Calculated properties

## Pb3CdTe4 (space group Pmmm), -2% biaxial strain in the (001) plane
r²SCAN+SOC results
calculated band gap: 0.0 eV

## L12 MnPt3 (space group Pm-3m), -1% biaxial strain in the (111) plane
PBEsol+DMFT results
calculated band gap: 0.0 eV

## B2 IrAl (space group Pm-3m), +2.25% biaxial strain in the (110) plane
DFT (r2SCAN) results
calculated band gap: 0.0 eV

## BaSrTe2 (space group R-3m)
DFT (PBEsol) results
calculated band gap: 1.4 eV

## InGa4AlN6 (space group P3m1)
SCAN results
calculated band gap: 1.4 eV

## La4N2Te3 (space group C2/c)
optB88-vdW results
calculated band gap: 1.1 eV

## Mg3Nb2O8 (space group R-3m), on the lattice of Mg3V2O8
revM11 results
calculated band gap: 11.9 eV

## PbSi7C2Ge6 (space group Imm2), +1.6% uniaxial strain along [001]
hybrid DFT (HSE06) results
calculated band gap: 0.0 eV

## Zn3HgSe2STe (space group Pm)
hybrid DFT (HSE06) results
calculated band gap: 1.2 eV

## Cd4SSeTe2 (space group R3m)
hybrid DFT (HSE06) results
calculated band gap: 0.9 eV

## Sr2AsI (space group R-3m), +1.5% uniaxial strain along [1-100]
evGW0@r²SCAN results
calculated band gap: 2.7 eV

## TiNbGe (space group P4/nmm)
LDA (VWN) results
calculated band gap: 0.0 eV

## LiAlTe2 (space group I-42d)
hybrid DFT (HSE06) results
calculated band gap: 3.1 eV

## CdZnTe2 (space group Cm)
DFT-LDA results
calculated band gap: 0.6 eV

## Ag4SnSb (space group P4/mmm), +1% biaxial strain in the (110) plane
hybrid DFT (HSE06) results
calculated band gap: 0.0 eV

## C2GeSi2 (space group R-3m)
DFT (r2SCAN) results
calculated band gap: 0.0 eV

## MoSiGe (space group P3_212)
hybrid DFT (HSE06) results
calculated band gap: 0.5 eV

## MgMoPd6 (space group P4/mmm)
hybrid DFT (HSE06) results
calculated band gap: 0.0 eV

## Nowotny–Juza LiZnAs
DFT (r2SCAN) results
calculated band gap: 1.2 eV
experimental value: band gap 1.51 eV

## Na2La4Ta2S11O (space group P1), at 4.5 GPa
revPBE0 results
calculated band gap: 2.9 eV

## LaNaOTe (space group P4/nmm)
hybrid DFT (HSE06) results
calculated band gap: 2.8 eV

## PbCdSn2Se4 (space group P2/m), -1.5% uniaxial strain along [100]
DFT (PBEsol) results
calculated band gap: 0.0 eV

## NiSi (space group C2/m)
SCAN results
calculated band gap: 0.0 eV
experimental value: NiSi (Pnma): band gap 0 eV (a metal, no gap)

## IrCu3 (space group P6_3/mmc)
hybrid DFT (HSE06) results
calculated band gap: 0.0 eV